Computed values

Compound	Space group	Functional	Result	measured
C11H9FN2O3	P-1	r2SCAN+rVV10	principal EFG component V_zz at the F site 27.4 ×10²¹ V/m²; η of the EFG at F 0.17	-
OsNiF6	No. 148	r2SCAN+U	principal EFG component V_zz at the Ni site -2.07 ×10²¹ V/m²; η of the EFG at Ni 0.60; magnitude of the Ni quadrupole coupling constant 8.10 MHz; highest nuclear quadrupole resonance frequency of nickel 4.29 MHz; principal EFG component V_zz at the F site 15.7 ×10²¹ V/m²; η of the EFG at F 0.06	-
Bi4InMg5	No. 12	r2SCAN+rVV10	principal EFG component V_zz at the In site 15.0 ×10²¹ V/m²; η of the EFG at In 0.08; magnitude of the In quadrupole coupling constant 281 MHz; highest nuclear quadrupole resonance frequency of indium 46.7 MHz	-
HfZrPd2Cu2In2	P-4m2	r2SCAN	principal EFG component V_zz at the Hf site 1.83 ×10²¹ V/m²; η of the EFG at Hf 0.00; magnitude of the Hf quadrupole coupling constant 149 MHz; highest nuclear quadrupole resonance frequency of hafnium 32.0 MHz; principal EFG component V_zz at the Zr site -0.16 ×10²¹ V/m²; η of the EFG at Zr 0.00	-
Zn5V	No. 65	r2SCAN	principal EFG component V_zz at the V site -1.18 ×10²¹ V/m²; η of the EFG at V 0.45; magnitude of the V quadrupole coupling constant 1.48 MHz; highest nuclear quadrupole resonance frequency of vanadium 0.311 MHz	-
AlInFeF6	No. 5	r2SCAN+U	principal EFG component V_zz at the Al site 0.27 ×10²¹ V/m²; η of the EFG at Al 0.18; magnitude of the Al quadrupole coupling constant 0.948 MHz; highest nuclear quadrupole resonance frequency of aluminum 0.283 MHz	-
SrSb2Se4	No. 63	r2SCAN+rVV10	principal EFG component V_zz at the Sr site 4.94 ×10²¹ V/m²; η of the EFG at Sr 0.23; magnitude of the Sr quadrupole coupling constant 36.4 MHz; highest nuclear quadrupole resonance frequency of strontium 6.05 MHz; principal EFG component V_zz at the Sb site -4.44 ×10²¹ V/m²; η of the EFG at Sb 0.14	-
RuLa2Ge2	No. 12	r2SCAN	principal EFG component V_zz at the Ru site -3.31 ×10²¹ V/m²; η of the EFG at Ru 0.31; magnitude of the Ru quadrupole coupling constant 36.9 MHz; highest nuclear quadrupole resonance frequency of ruthenium 10.9 MHz	-
Ga2ZrSc	No. 38	r2SCAN	principal EFG component V_zz at the Sc site -0.95 ×10²¹ V/m²; η of the EFG at Sc 0.86; magnitude of the Sc quadrupole coupling constant 5.04 MHz; highest nuclear quadrupole resonance frequency of scandium 0.995 MHz; principal EFG component V_zz at the Zr site 1.65 ×10²¹ V/m²; η of the EFG at Zr 0.26	-
Sn4InPt3La2	No. 115	r2SCAN	principal EFG component V_zz at the La site 6.39 ×10²¹ V/m²; η of the EFG at La 0.35; magnitude of the La quadrupole coupling constant 31.8 MHz; highest nuclear quadrupole resonance frequency of lanthanum 6.73 MHz; principal EFG component V_zz at the In site -10.8 ×10²¹ V/m²; η of the EFG at In 0.00	-
high-pressure δ-vanadium pentoxide	-	r2SCAN	principal EFG component V_zz at the V site 4.62 ×10²¹ V/m²; η of the EFG at V 0.43; magnitude of the V quadrupole coupling constant 5.80 MHz; highest nuclear quadrupole resonance frequency of vanadium 1.22 MHz	V2O5 (Pmmn): field gradient asymmetry = 0.04 (for V, by nuclear magnetic resonance, on a single crystal), quadrupole coupling = 0.805 MHz (for V, for ⁵¹V, by nuclear magnetic resonance, on a single crystal)
MgCr2O9P2	No. 62	r2SCAN+U	principal EFG component V_zz at the Mg site 0.47 ×10²¹ V/m²; η of the EFG at Mg 0.53; magnitude of the Mg quadrupole coupling constant 2.27 MHz; highest nuclear quadrupole resonance frequency of magnesium 0.648 MHz	-
AlZn2Ca	No. 63	r2SCAN	principal EFG component V_zz at the Ca site 0.87 ×10²¹ V/m²; η of the EFG at Ca 0.59; magnitude of the Ca quadrupole coupling constant 0.856 MHz; highest nuclear quadrupole resonance frequency of calcium 0.177 MHz; principal EFG component V_zz at the Zn site -2.11 ×10²¹ V/m²; η of the EFG at Zn 0.11	-
Cr5SiB2	I4/mcm	r2SCAN	principal EFG component V_zz at the Si site 1.31 ×10²¹ V/m²; η of the EFG at Si 0.00; principal EFG component V_zz at the B site 0.44 ×10²¹ V/m²; η of the EFG at B 0.31; magnitude of the B quadrupole coupling constant 0.435 MHz; highest nuclear quadrupole resonance frequency of boron 0.221 MHz	-
C10H20CuN2O6	No. 14	r2SCAN+rVV10	principal EFG component V_zz at the N site -5.84 ×10²¹ V/m²; η of the EFG at N 0.47; magnitude of the N quadrupole coupling constant 2.89 MHz; highest nuclear quadrupole resonance frequency of nitrogen 2.51 MHz; principal EFG component V_zz at the Cu site -12.5 ×10²¹ V/m²; η of the EFG at Cu 0.27	-
Cu2SrSb2	No. 139	r2SCAN	principal EFG component V_zz at the Sr site 0.31 ×10²¹ V/m²; η of the EFG at Sr 0.00; magnitude of the Sr quadrupole coupling constant 2.32 MHz; highest nuclear quadrupole resonance frequency of strontium 0.387 MHz; principal EFG component V_zz at the Cu site -0.57 ×10²¹ V/m²; η of the EFG at Cu 0.00	-
Ga4Cu4Ca3	No. 217	r2SCAN	principal EFG component V_zz at the Ca site -3.66 ×10²¹ V/m²; η of the EFG at Ca 0.00; magnitude of the Ca quadrupole coupling constant 3.61 MHz; highest nuclear quadrupole resonance frequency of calcium 0.774 MHz; principal EFG component V_zz at the Cu site -1.45 ×10²¹ V/m²; η of the EFG at Cu 0.00	-
Sn2GeBr6	No. 164	r2SCAN+rVV10	principal EFG component V_zz at the Sn site 0.85 ×10²¹ V/m²; η of the EFG at Sn 0.00; principal EFG component V_zz at the Ge site 1.33 ×10²¹ V/m²; η of the EFG at Ge 0.00; magnitude of the Ge quadrupole coupling constant 6.31 MHz; highest nuclear quadrupole resonance frequency of germanium 1.05 MHz	-
SnCrSe4	No. 12	r2SCAN+rVV10	principal EFG component V_zz at the Cr site -1.37 ×10²¹ V/m²; η of the EFG at Cr 0.30; magnitude of the Cr quadrupole coupling constant 4.96 MHz; highest nuclear quadrupole resonance frequency of chromium 2.52 MHz; principal EFG component V_zz at the Sn site -1.66 ×10²¹ V/m²; η of the EFG at Sn 0.92	-
Pd2Ca3Si2	No. 57	r2SCAN	principal EFG component V_zz at the Pd site 16.0 ×10²¹ V/m²; η of the EFG at Pd 0.44; magnitude of the Pd quadrupole coupling constant 255 MHz; highest nuclear quadrupole resonance frequency of palladium 74.0 MHz	-
SnMnFe2	No. 107	r2SCAN	principal EFG component V_zz at the Sn site 3.58 ×10²¹ V/m²; η of the EFG at Sn 0.00	-
NaInGeTe4	I-4	r2SCAN+rVV10	principal EFG component V_zz at the Na site 0.79 ×10²¹ V/m²; η of the EFG at Na 0.00; magnitude of the Na quadrupole coupling constant 1.99 MHz; highest nuclear quadrupole resonance frequency of sodium 0.994 MHz; principal EFG component V_zz at the In site 9.57 ×10²¹ V/m²; η of the EFG at In 0.00	-
Zn3Ag2	No. 166	r2SCAN	principal EFG component V_zz at the Ag site 2.37 ×10²¹ V/m²; η of the EFG at Ag 0.00	-
AlY2LiO	No. 123	r2SCAN	principal EFG component V_zz at the Al site 0.66 ×10²¹ V/m²; η of the EFG at Al 0.00; magnitude of the Al quadrupole coupling constant 2.35 MHz; highest nuclear quadrupole resonance frequency of aluminum 0.704 MHz; principal EFG component V_zz at the O site 0.11 ×10²¹ V/m²; η of the EFG at O 0.00	-
YCu2O4	I41/a	r2SCAN	principal EFG component V_zz at the O site 9.37 ×10²¹ V/m²; η of the EFG at O 0.69; magnitude of the O quadrupole coupling constant 5.80 MHz; highest nuclear quadrupole resonance frequency of oxygen 1.61 MHz	-
Au2AgCs6Br3	No. 12	r2SCAN+rVV10	principal EFG component V_zz at the Ag site 0.154 ×10²¹ V/m²; η of the EFG at Ag 0.14	-
LaKSiS4	No. 4	r2SCAN+rVV10	principal EFG component V_zz at the K site 0.81 ×10²¹ V/m²; η of the EFG at K 0.49; magnitude of the K quadrupole coupling constant 1.18 MHz; highest nuclear quadrupole resonance frequency of potassium 0.614 MHz; principal EFG component V_zz at the La site -7.78 ×10²¹ V/m²; η of the EFG at La 0.89	-
KPd2P2	C2/m	r2SCAN	principal EFG component V_zz at the K site 1.90 ×10²¹ V/m²; η of the EFG at K 0.59; magnitude of the K quadrupole coupling constant 2.77 MHz; highest nuclear quadrupole resonance frequency of potassium 1.46 MHz; principal EFG component V_zz at the P site -5.30 ×10²¹ V/m²; η of the EFG at P 0.72	-
Zr2Cu2In	P4/mbm	r2SCAN	principal EFG component V_zz at the Zr site 6.75 ×10²¹ V/m²; η of the EFG at Zr 0.83; magnitude of the Zr quadrupole coupling constant 28.7 MHz; highest nuclear quadrupole resonance frequency of zirconium 7.81 MHz; principal EFG component V_zz at the Cu site -2.25 ×10²¹ V/m²; η of the EFG at Cu 0.94	-
NpBaK2Se4	No. 10	r2SCAN+rVV10	principal EFG component V_zz at the Ba site -7.66 ×10²¹ V/m²; η of the EFG at Ba 0.95; magnitude of the Ba quadrupole coupling constant 43.7 MHz; highest nuclear quadrupole resonance frequency of barium 25.0 MHz	-
PtRhYLa	No. 38	r2SCAN	principal EFG component V_zz at the La site 8.80 ×10²¹ V/m²; η of the EFG at La 0.30; magnitude of the La quadrupole coupling constant 43.8 MHz; highest nuclear quadrupole resonance frequency of lanthanum 9.31 MHz; principal EFG component V_zz at the Y site -1.54 ×10²¹ V/m²; η of the EFG at Y 0.73	-
C12H24MgO2	No. 2	r2SCAN+rVV10	principal EFG component V_zz at the Mg site -5.45 ×10²¹ V/m²; η of the EFG at Mg 0.44; magnitude of the Mg quadrupole coupling constant 26.2 MHz; highest nuclear quadrupole resonance frequency of magnesium 7.59 MHz	-